Relaxed structures from a DFT study of Rh on Zr's site in ZrSiO4 (I41/amd)

They can include metastable forms and reference structures, such as a clean host or a free molecule. Learned potentials proposed many of the starting structures, and made any amorphous part.

A periodic cell (O168RhSi42Zr41, charge -3), relaxed in r2SCAN:
252
Lattice="-13.2452 0 5.988 -6.6226 -13.2452 0 3.3113 3.3113 14.9701" pbc="T T T"
O -4.554 -8.388 0.301
Si -3.306 -4.969 0.752
O -6.625 -10.412 1.089
O -6.622 -12.846 1.249
O -9.918 -12.818 1.812
O -3.317 -6.185 1.824
O -3.306 -3.749 1.826
Si -6.625 -11.553 2.229
Si -6.622 -4.94 2.242
Zr -3.314 -1.658 2.249
O -1.225 -1.671 2.683
O -5.394 -1.62 2.687
O -7.952 -8.29 2.851
O -5.307 -8.29 2.851
O -12.029 -11.6 3.316
O -7.841 -11.545 3.32
O -5.408 -11.545 3.32
O -7.838 -4.944 3.337
O -5.405 -4.945 3.339
Zr -9.935 -11.577 3.738
Si -6.63 -8.269 3.732
Zr -9.928 -4.983 3.742
Zr -3.319 -4.979 3.749
Si -6.622 -1.644 3.745
O -10.002 -9.515 4.194
O -9.994 -7.04 4.194
O -3.268 -7.037 4.2
O -9.936 -2.889 4.173
O -3.312 -2.873 4.174
O -3.303 -0.431 4.17
O -13.24 -9.489 4.808
O -13.24 -7.049 4.812
O -6.63 -7.047 4.839
O -6.62 -2.861 4.82
O -6.63 -0.428 4.824
O -0.001 -0.423 4.81
O -6.63 -9.484 4.854
Zr -13.255 -11.578 5.232
Zr -6.627 -11.555 5.233
Si -9.968 -8.277 5.239
Zr -13.245 -4.955 5.236
Zr -6.621 -4.975 5.235
Si -9.926 -1.673 5.245
Si -3.308 -1.651 5.241
O -17.774 -11.584 5.654
O -15.336 -11.592 5.669
O -11.165 -11.602 5.67
O -8.72 -11.591 5.667
O -11.159 -4.951 5.675
O -8.717 -4.964 5.675
O -4.527 -4.958 5.675
O -2.083 -4.946 5.676
O -15.355 -8.285 6.28
O -11.178 -8.275 6.33
O -8.742 -8.276 6.309
O -4.531 -8.271 6.316
O -11.144 -1.667 6.319
O -8.71 -1.671 6.322
O -4.528 -1.647 6.313
O -2.087 -1.648 6.313
Si -16.561 -11.589 6.734
Si -9.942 -11.59 6.735
Zr -13.287 -8.27 6.738
Zr -6.628 -8.27 6.719
Si -9.938 -4.962 6.742
Si -3.306 -4.96 6.747
Zr -6.62 -1.652 6.736
Zr -13.247 -1.635 6.746
O -13.254 -10.368 7.16
O -6.64 -10.368 7.171
O -13.245 -6.18 7.166
O -6.623 -6.179 7.164
O -13.243 -3.741 7.163
O -6.625 -3.738 7.164
O -6.628 0.438 7.166
O 0.007 0.44 7.161
O -16.541 -10.389 7.826
O -9.942 -10.371 7.807
O -9.946 -6.18 7.814
O -3.304 -6.175 7.817
O -9.93 -3.745 7.82
O -3.307 -3.731 7.807
O -9.947 0.429 7.801
O -3.318 0.437 7.809
Si -13.252 -11.586 8.233
Zr -16.662 -8.286 8.221
Zr -9.955 -8.276 8.223
Si -13.244 -4.959 8.236
Si -6.621 -4.961 8.233
Zr -9.936 -1.65 8.238
Zr -3.31 -1.652 8.243
Si -0.003 1.656 8.237
Zr -3.318 -8.267 8.28
O -14.49 -8.274 8.643
O -7.868 -8.257 8.644
O -5.428 -8.292 8.647
O -12.045 -8.276 8.666
O -12.019 -1.671 8.674
O -7.845 -1.648 8.66
O -5.407 -1.649 8.658
O -1.213 -1.647 8.657
O -14.466 -11.597 9.31
O -12.03 -11.582 9.304
O -14.461 -4.954 9.311
O -12.024 -4.96 9.311
O -7.841 -4.969 9.303
O -5.398 -4.955 9.296
O -1.231 1.63 9.298
O 1.213 1.668 9.313
Zr -16.564 -11.568 9.733
Si -13.281 -8.275 9.722
Si -6.648 -8.291 9.716
Zr -9.924 -4.965 9.739
Si -6.626 -1.65 9.732
Si 0.006 -1.651 9.731
Si -13.246 -1.649 9.735
Zr -3.314 1.654 9.734
Zr -3.302 -4.947 9.761
O -3.312 -7.048 10.14
O -3.308 -2.842 10.133
O -16.507 -9.508 10.189
O -9.944 -9.499 10.151
O -9.943 -7.057 10.154
O -9.927 -2.868 10.164
O -9.933 -0.427 10.156
O -3.318 -0.426 10.157
O -13.265 -9.495 10.801
O -6.725 -9.527 10.763
O -13.263 -7.054 10.799
O -6.602 -7.075 10.79
O -13.242 -2.866 10.813
O -6.638 -2.87 10.8
O -6.625 -0.428 10.799
O 0.007 -0.431 10.798
Zr -13.253 -11.588 11.231
Si -16.549 -8.271 11.239
Si -9.939 -8.279 11.223
Zr -13.245 -4.963 11.229
Zr -6.583 -4.969 11.226
Si -9.927 -1.644 11.232
Si -3.31 -1.65 11.238
Zr -0.006 1.654 11.232
Si -3.312 -8.182 11.342
O -8.709 -4.962 11.649
O -4.532 -4.879 11.627
O -2.079 -4.883 11.625
O -2.104 1.637 11.648
O -17.781 -11.584 11.658
O -15.339 -11.592 11.661
O -11.148 -4.959 11.655
O -4.538 1.649 11.655
O 2.091 1.681 11.666
O -4.627 -8.638 12.223
O -15.332 -8.27 12.319
O -11.162 -8.276 12.289
O -8.722 -8.277 12.295
O -11.151 -1.642 12.298
O -8.711 -1.641 12.304
O -4.545 -1.641 12.283
O -2.074 -1.641 12.281
Si -16.561 -11.582 12.731
Zr -13.256 -8.275 12.725
Zr -6.599 -8.31 12.703
O -3.312 -6.784 12.709
Si -3.305 -5.122 12.749
Si -9.922 -4.956 12.727
Zr -6.607 -1.665 12.73
Zr -0.01 -1.671 12.728
Zr -13.24 -1.644 12.724
Si -3.317 1.632 12.732
O -13.236 -6.178 13.142
O -6.602 -6.202 13.108
O -6.614 -3.758 13.148
O -6.644 0.439 13.145
O 0.011 0.425 13.149
O -13.24 -10.37 13.151
O -6.673 -10.395 13.15
O -13.229 -3.739 13.15
O -3.307 -3.716 13.675
O -16.56 -10.359 13.798
O -9.938 -10.371 13.783
O -9.925 -6.181 13.793
O -9.929 -3.733 13.795
O -9.94 0.449 13.804
O -3.311 0.424 13.808
Zr -9.924 -8.275 14.211
Zr -3.312 -8.229 14.214
Si -13.227 -4.962 14.221
Si -6.59 -4.998 14.207
Zr -9.928 -1.632 14.231
Si -0.008 1.639 14.226
Si -6.63 1.653 14.223
Zr -3.307 -1.735 14.28
O -14.445 -8.292 14.64
O -12.013 -8.258 14.63
O -7.842 -8.284 14.646
O -5.406 -8.277 14.633
O -12.023 -1.645 14.642
O -5.424 -1.626 14.632
O -1.194 -1.632 14.633
O -7.849 -1.657 14.655
Rh -3.312 -5.238 15.11
O -5.381 -5.076 15.27
O -14.454 -4.958 15.28
O -12.009 -4.971 15.29
O -7.827 -4.971 15.263
O -5.408 1.639 15.288
O -1.22 1.646 15.304
O 1.213 1.646 15.297
O -7.847 1.667 15.299
Si -13.227 -8.292 15.71
Si -6.619 -8.281 15.713
Zr -9.903 -4.956 15.727
Si -6.622 -1.655 15.72
Zr -9.938 1.74 15.742
Zr -3.317 1.655 15.711
O -9.934 -9.489 16.133
O -16.559 -9.429 16.127
O -9.928 -7.054 16.139
O -9.935 -2.851 16.142
O -3.31 -2.77 16.106
O -9.936 -0.406 16.148
O -3.306 -0.348 16.204
O -13.152 -9.526 16.756
O -13.266 -7.075 16.781
O -6.642 -7.08 16.803
O -13.225 -2.871 16.784
O -6.612 -2.872 16.79
O -6.627 -0.434 16.793
Si -9.935 -8.274 17.21
Zr -13.263 -4.97 17.212
Zr -6.529 -4.977 17.197
Si -9.935 -1.628 17.215
Zr -6.619 1.654 17.22
O -11.146 -4.959 17.637
O -8.703 -4.956 17.624
O -4.532 1.672 17.648
O -8.714 1.679 17.655
O -15.243 -8.638 18.212
O -11.15 -8.272 18.286
O -11.153 -1.644 18.29
O -8.715 -1.639 18.288
Zr -13.272 -8.31 18.695
Si -9.918 -4.955 18.701
Si -9.934 1.693 18.731
O -13.263 -6.204 19.097
O -13.251 -3.76 19.135
O -6.581 2.853 19.145
O -9.935 0.447 19.78
O -9.933 2.871 19.853
Si -13.28 -5 20.194
O -12.012 -1.663 20.645

A periodic cell (O168RhSi42Zr41, charge -2, atomic moments summing to 3 μB), relaxed in r2SCAN with forces of up to 0.10 eV/Å left:
252
Lattice="-13.2452 0 5.988 -6.6226 -13.2452 0 3.3113 3.3113 14.9701" pbc="T T T"
O -4.465 -8.278 0.378
Si -3.308 -4.964 0.748
O -6.624 -10.489 1.116
O -6.622 -12.897 1.227
O -9.928 -12.815 1.82
O -3.295 -6.171 1.833
O -3.315 -3.741 1.82
Si -6.623 -11.628 2.239
Si -6.623 -4.934 2.237
Zr -3.311 -1.655 2.248
O -1.226 -1.686 2.679
O -5.395 -1.626 2.679
O -7.912 -8.278 2.829
O -5.334 -8.279 2.829
O -12.03 -11.599 3.317
O -7.838 -11.601 3.331
O -7.838 -4.958 3.329
O -5.407 -4.959 3.329
Zr -9.933 -11.582 3.74
Zr -9.933 -4.974 3.741
Zr -3.315 -4.973 3.74
Si -6.62 -1.643 3.741
Si -6.623 -8.279 3.784
O -9.969 -9.511 4.188
O -9.969 -7.045 4.189
O -3.276 -7.045 4.19
O -9.932 -2.878 4.166
O -3.316 -2.877 4.172
O -3.305 -0.434 4.171
O -13.224 -9.498 4.81
O -13.224 -7.054 4.811
O -6.62 -2.865 4.812
O -6.622 -0.43 4.823
O -0.002 -0.448 4.814
O -6.622 -9.502 4.866
O -6.622 -7.057 4.865
Zr -13.245 -11.584 5.237
Zr -6.624 -11.589 5.239
Si -9.944 -8.278 5.239
Zr -13.244 -4.967 5.236
Zr -6.625 -4.968 5.237
Si -9.931 -1.66 5.238
Si -3.31 -1.655 5.239
O -17.757 -11.615 5.649
O -15.326 -11.587 5.671
O -11.157 -11.599 5.668
O -8.714 -11.589 5.67
O -11.156 -4.956 5.67
O -8.715 -4.965 5.67
O -4.532 -4.965 5.67
O -2.088 -4.958 5.671
O -15.292 -8.279 6.276
O -11.154 -8.279 6.327
O -8.722 -8.279 6.315
O -4.523 -8.279 6.317
O -11.147 -1.67 6.314
O -8.711 -1.659 6.311
O -4.53 -1.654 6.313
O -2.09 -1.658 6.312
Si -16.554 -11.594 6.736
Si -9.936 -11.59 6.736
Zr -13.251 -8.278 6.739
Zr -6.625 -8.279 6.747
Si -9.935 -4.965 6.738
Si -3.311 -4.965 6.738
Zr -13.246 -1.663 6.727
Zr -6.624 -1.652 6.732
O -13.238 -10.372 7.162
O -6.625 -10.374 7.178
O -13.239 -6.19 7.165
O -6.628 -6.184 7.174
O -13.244 -3.756 7.158
O -6.627 -3.743 7.159
O -6.623 0.434 7.165
O 0.001 0.431 7.163
O -16.542 -10.388 7.821
O -9.935 -10.373 7.811
O -9.935 -6.185 7.811
O -3.311 -6.188 7.806
O -9.929 -3.749 7.815
O -3.313 -3.743 7.806
O -9.934 0.427 7.806
O -3.311 0.435 7.806
Si -13.246 -11.59 8.234
Zr -16.591 -8.279 8.214
Zr -9.942 -8.279 8.231
Zr -3.31 -8.279 8.235
Si -13.244 -4.97 8.233
Si -6.627 -4.96 8.235
Zr -9.938 -1.656 8.234
Zr -3.311 -1.655 8.237
Si 0 1.648 8.238
O -14.468 -8.282 8.65
O -12.026 -8.281 8.671
O -7.849 -8.277 8.661
O -5.407 -8.281 8.662
O -12.018 -1.686 8.669
O -7.844 -1.659 8.654
O -5.407 -1.654 8.656
O -1.216 -1.655 8.656
O -18.652 -11.602 9.318
O -14.462 -11.593 9.308
O -12.025 -11.588 9.305
O -14.46 -4.962 9.31
O -12.023 -4.97 9.306
O -7.845 -4.96 9.308
O -5.403 -4.959 9.296
O -1.222 1.644 9.308
O 1.22 1.651 9.308
Zr -16.56 -11.583 9.729
Si -13.258 -8.282 9.728
Si -6.629 -8.28 9.733
Zr -9.931 -4.965 9.736
Zr -3.309 -4.966 9.735
Si -13.246 -1.668 9.729
Si -6.627 -1.654 9.729
Si 0.004 -1.655 9.729
Zr -3.312 1.654 9.731
O -3.313 -7.071 10.149
O -3.311 -2.862 10.15
O -3.313 -0.43 10.137
O -16.523 -9.512 10.178
O -9.931 -9.498 10.156
O -9.933 -7.059 10.155
O -9.928 -2.876 10.16
O -9.93 -0.436 10.154
O -13.252 -9.5 10.805
O -6.639 -9.506 10.796
O -13.253 -7.062 10.803
O -6.627 -7.058 10.799
O -13.243 -2.881 10.81
O -6.627 -2.873 10.799
O -6.636 -0.43 10.794
O 0.015 -0.431 10.794
Si -16.548 -8.279 11.228
Si -9.932 -8.279 11.228
Si -3.312 -8.291 11.227
Zr -13.245 -4.969 11.225
Zr -6.609 -4.964 11.233
Si -9.929 -1.653 11.228
Si -3.311 -1.641 11.227
Zr -6.626 1.652 11.227
Zr 0 1.652 11.233
O -11.155 -4.969 11.649
O -4.529 -4.968 11.607
O -2.09 -4.968 11.605
O -2.096 1.649 11.649
O 2.095 1.665 11.65
O -17.778 -11.596 11.657
O -15.336 -11.598 11.656
O -8.718 -4.968 11.655
O -4.533 1.653 11.65
O -15.333 -8.278 12.312
O -11.156 -8.279 12.293
O -8.714 -8.275 12.3
O -4.551 -8.329 12.267
O -11.152 -1.652 12.296
O -8.713 -1.653 12.303
O -4.551 -1.602 12.267
O -2.071 -1.601 12.267
Zr -13.244 -8.28 12.725
Zr -6.613 -8.276 12.727
Si -9.938 -4.968 12.726
Si -3.309 -4.965 12.711
Zr -13.242 -1.657 12.721
Zr -6.611 -1.656 12.726
Zr -0.01 -1.659 12.725
Si -3.313 1.645 12.728
Si -9.934 1.651 12.725
O -13.247 -10.368 13.149
O -6.635 -10.374 13.145
O -13.24 -6.187 13.145
O -6.619 -6.182 13.144
O -13.237 -3.748 13.147
O -6.619 -3.749 13.143
O -6.634 0.443 13.144
O 0.011 0.44 13.144
O -3.31 -6.278 13.618
O -3.31 -3.648 13.609
O -16.556 -10.373 13.794
O -9.936 -10.363 13.782
O -9.952 -6.191 13.792
O -9.952 -3.743 13.79
O -9.936 0.433 13.799
O -3.313 0.439 13.806
Zr -9.932 -8.277 14.22
Zr -3.311 -8.226 14.234
Si -13.24 -4.968 14.219
Si -6.624 -4.965 14.233
Zr -9.931 -1.659 14.222
Zr -3.311 -1.707 14.234
Si -6.626 1.657 14.222
Si -0.001 1.656 14.221
O -14.461 -8.279 14.648
O -12.026 -8.277 14.64
O -5.423 -8.303 14.63
O -12.025 -1.655 14.641
O -5.423 -1.628 14.63
O -1.199 -1.63 14.631
O -7.851 -8.275 14.652
O -7.852 -1.656 14.653
O -14.466 -4.968 15.277
O -12.026 -4.968 15.294
O -7.891 -4.964 15.257
O -5.47 -4.964 15.348
O 1.217 1.646 15.294
O -7.846 1.657 15.292
O -5.409 1.665 15.293
O -1.218 1.666 15.294
Si -13.241 -8.279 15.719
Si -6.624 -8.281 15.718
Zr -9.934 -4.966 15.727
Si -6.624 -1.649 15.718
Zr -9.933 1.655 15.72
Zr -3.312 1.661 15.71
Rh -3.313 -4.975 15.876
O -16.556 -9.503 16.126
O -9.939 -9.489 16.138
O -9.942 -7.057 16.144
O -9.942 -2.869 16.142
O -3.311 -2.763 16.084
O -9.938 -0.433 16.145
O -3.311 -0.352 16.195
O -13.233 -9.501 16.785
O -13.24 -7.058 16.787
O -6.638 -7.073 16.802
O -13.242 -2.875 16.785
O -6.636 -2.856 16.803
O -6.621 -0.425 16.788
Si -9.939 -8.276 17.216
Zr -13.253 -4.966 17.218
Zr -6.591 -4.965 17.197
Si -9.938 -1.653 17.217
Zr -6.617 1.659 17.218
O -11.151 -4.964 17.649
O -8.711 -4.964 17.628
O -8.713 1.661 17.638
O -4.534 1.682 17.648
O -15.318 -8.327 18.256
O -11.156 -8.276 18.291
O -11.156 -1.658 18.288
O -8.717 -1.646 18.287
Zr -13.255 -8.277 18.715
Si -9.92 -4.964 18.709
Si -9.932 1.668 18.715
O -13.251 -6.184 19.132
O -13.251 -3.75 19.132
O -6.616 2.87 19.137
O -9.934 0.432 19.772
O -9.932 2.874 19.794
Si -13.246 -4.967 20.22
O -12.015 -1.659 20.64

A periodic cell (O168RhSi42Zr41, atomic moments summing to 1 μB), relaxed in r2SCAN:
252
Lattice="-13.2452 0 5.988 -6.6226 -13.2452 0 3.3113 3.3113 14.9701" pbc="T T T"
O -4.61 -8.277 0.366
Si -3.319 -4.969 0.745
O -6.622 -12.717 1.17
O -6.623 -10.254 1.205
Rh -6.626 -8.277 1.221
O -9.93 -12.805 1.824
O -3.318 -6.187 1.824
O -3.316 -3.752 1.823
Zr -3.311 -1.656 2.243
Si -6.623 -11.527 2.263
Si -6.623 -5.028 2.265
O -5.404 -1.678 2.666
O -1.217 -1.629 2.665
O -7.854 -8.279 2.761
O -5.398 -8.278 2.761
O -12.028 -11.59 3.315
O -7.843 -11.544 3.33
O -5.404 -11.542 3.331
O -7.842 -5.012 3.333
O -5.403 -5.011 3.332
Zr -9.94 -11.59 3.745
Zr -9.939 -4.963 3.748
Zr -3.305 -4.964 3.746
Si -6.623 -1.663 3.738
Si -6.626 -8.279 3.859
O -9.935 -9.492 4.165
O -9.936 -7.061 4.165
O -3.315 -7.062 4.164
O -9.934 -2.876 4.171
O -3.307 -2.874 4.165
O -3.314 -0.434 4.166
O -13.26 -9.492 4.812
O -13.259 -7.056 4.812
O -6.623 -2.879 4.814
O -6.624 -0.439 4.806
O 0.002 -0.429 4.814
O -6.627 -9.506 4.876
O -6.626 -7.05 4.875
Zr -13.253 -11.589 5.232
Si -9.941 -8.276 5.243
Zr -13.252 -4.95 5.241
Si -9.932 -1.652 5.238
Si -3.309 -1.654 5.239
Zr -6.624 -11.608 5.264
Zr -6.622 -4.947 5.265
O -17.781 -11.58 5.66
O -15.34 -11.586 5.663
O -11.158 -11.579 5.66
O -8.717 -11.587 5.667
O -11.157 -4.968 5.666
O -8.717 -4.964 5.67
O -4.528 -4.964 5.669
O -2.088 -4.97 5.661
O -15.397 -8.275 6.303
O -11.165 -8.274 6.309
O -8.718 -8.276 6.317
O -4.536 -8.28 6.315
O -8.712 -1.652 6.311
O -4.532 -1.656 6.307
O -2.088 -1.653 6.308
O -11.151 -1.643 6.312
Si -16.563 -11.585 6.731
Si -9.94 -11.585 6.736
Zr -13.26 -8.268 6.718
Si -9.939 -4.964 6.74
Si -3.305 -4.967 6.74
Zr -13.243 -1.612 6.733
Zr -6.621 -1.647 6.737
Zr -6.625 -8.277 6.799
O -13.253 -10.358 7.154
O -6.625 -10.378 7.183
O -13.251 -6.175 7.156
O -6.628 -6.178 7.179
O -13.245 -3.726 7.161
O -6.627 -3.74 7.164
O -6.624 0.446 7.154
O 0.002 0.43 7.167
O -16.565 -10.365 7.808
O -9.936 -10.364 7.807
O -9.935 -6.184 7.812
O -3.309 -6.19 7.807
O -9.938 -3.742 7.809
O -3.305 -3.745 7.807
O -9.939 0.445 7.81
O -3.316 0.439 7.801
Si -13.247 -11.579 8.228
Zr -16.52 -8.277 8.216
Zr -9.943 -8.275 8.237
Zr -3.303 -8.279 8.233
Si -13.243 -4.95 8.228
Si -6.626 -4.955 8.244
Zr -9.932 -1.651 8.231
Zr -3.309 -1.656 8.23
Si 0 1.644 8.248
O -14.459 -8.274 8.644
O -12.029 -8.274 8.648
O -7.846 -8.276 8.671
O -5.407 -8.281 8.671
O -7.843 -1.65 8.654
O -5.407 -1.65 8.652
O -1.211 -1.658 8.653
O -12.027 -1.626 8.651
O -14.468 -11.578 9.299
O -12.028 -11.581 9.301
O -14.463 -4.963 9.302
O -12.024 -4.96 9.304
O -7.844 -4.956 9.313
O -5.402 -4.958 9.302
O -1.222 1.645 9.313
O 1.222 1.645 9.314
Zr -16.552 -11.59 9.731
Si -13.241 -8.277 9.726
Si -6.626 -8.28 9.748
Zr -9.928 -4.964 9.735
Zr -3.307 -4.966 9.738
Si -6.625 -1.651 9.728
Si 0.007 -1.658 9.729
Si -13.244 -1.645 9.725
Zr -3.313 1.656 9.729
O -3.309 -7.076 10.146
O -3.309 -2.86 10.144
O -3.312 -0.428 10.128
O -16.562 -9.493 10.151
O -9.934 -9.496 10.154
O -9.933 -7.059 10.158
O -9.934 -2.871 10.152
O -9.933 -0.433 10.156
O -13.246 -9.496 10.797
O -6.637 -9.507 10.806
O -13.245 -7.057 10.794
O -6.627 -7.059 10.812
O -13.242 -2.87 10.792
O -6.626 -2.868 10.803
O -6.636 -0.427 10.793
O 0.016 -0.436 10.798
Si -16.558 -8.278 11.231
Si -9.929 -8.28 11.23
Si -3.31 -8.299 11.215
Zr -13.239 -4.965 11.221
Zr -6.595 -4.962 11.235
Si -9.93 -1.654 11.228
Si -3.311 -1.637 11.213
Zr 0 1.649 11.237
Zr -6.62 1.653 11.225
O -15.337 -11.588 11.647
O -4.526 -4.968 11.61
O -2.092 -4.968 11.606
O -17.776 -11.596 11.657
O -11.143 -4.968 11.653
O -8.7 -4.968 11.656
O -4.53 1.648 11.653
O -2.094 1.646 11.655
O 2.095 1.663 11.655
O -15.335 -8.28 12.298
O -11.151 -8.284 12.299
O -8.711 -8.283 12.303
O -4.543 -8.341 12.268
O -11.151 -1.657 12.299
O -8.711 -1.66 12.3
O -4.543 -1.595 12.267
O -2.079 -1.594 12.266
Zr -13.241 -8.28 12.722
Zr -6.613 -8.277 12.73
Si -9.919 -4.973 12.724
Si -3.308 -4.967 12.715
Zr -13.242 -1.664 12.725
Zr -6.612 -1.659 12.722
Zr -0.009 -1.662 12.722
Si -3.312 1.636 12.731
Si -9.93 1.651 12.725
O -13.242 -10.373 13.148
O -13.234 -6.189 13.138
O -13.234 -3.751 13.139
O -6.628 0.434 13.145
O -6.628 -10.372 13.155
O -6.573 -6.186 13.159
O -6.573 -3.749 13.156
O 0.007 0.433 13.153
O -3.307 -6.284 13.616
O -3.308 -3.651 13.616
O -16.556 -10.374 13.792
O -9.934 -10.385 13.802
O -9.919 -6.192 13.799
O -9.92 -3.755 13.8
O -9.928 0.431 13.797
O -3.312 0.424 13.811
Zr -9.928 -8.295 14.222
Zr -3.309 -8.207 14.175
Si -13.233 -4.971 14.213
Si -6.528 -4.967 14.236
Zr -9.927 -1.66 14.222
Zr -3.31 -1.727 14.175
Si -6.622 1.65 14.22
Si 0.001 1.653 14.224
O -14.456 -8.281 14.641
O -12.02 -8.279 14.64
O -7.837 -8.279 14.649
O -5.396 -8.267 14.647
O -12.019 -1.663 14.642
O -7.837 -1.66 14.647
O -5.396 -1.666 14.645
O -1.226 -1.667 14.645
O -14.455 -4.969 15.278
O -12.014 -4.972 15.285
O -7.786 -4.968 15.29
O -5.327 -4.966 15.34
O -5.402 1.641 15.293
O -1.218 1.645 15.299
O -7.84 1.65 15.295
O 1.22 1.663 15.299
Si -13.237 -8.282 15.715
Si -6.615 -8.276 15.717
Zr -9.931 -4.976 15.704
Si -6.614 -1.659 15.716
Zr -9.932 1.649 15.72
Zr -3.312 1.613 15.716
O -16.553 -9.509 16.118
O -9.934 -9.519 16.143
O -9.93 -7.07 16.139
O -9.928 -2.884 16.145
O -3.312 -0.527 16.141
O -9.932 -0.444 16.143
O -3.313 -2.99 16.177
O -13.228 -9.506 16.781
O -13.238 -7.064 16.789
O -6.618 -7.057 16.795
O -13.237 -2.876 16.79
O -6.616 -2.877 16.795
O -6.618 -0.444 16.795
Si -9.936 -8.293 17.209
Zr -13.269 -4.969 17.212
Zr -6.669 -4.966 17.203
Si -9.936 -1.662 17.216
Zr -6.624 1.654 17.214
O -11.167 -4.969 17.633
O -8.731 -4.969 17.632
O -4.528 1.628 17.633
O -8.713 1.659 17.643
O -15.323 -8.342 18.255
O -11.155 -8.281 18.286
O -11.154 -1.657 18.29
O -8.716 -1.659 18.29
Zr -13.254 -8.275 18.708
Si -9.957 -4.963 18.707
Si -9.932 1.673 18.72
O -13.294 -6.186 19.14
O -13.295 -3.749 19.139
O -6.613 2.875 19.132
O -9.933 0.449 19.79
O -9.932 2.886 19.8
Si -13.344 -4.967 20.219
O -12.029 -1.656 20.636
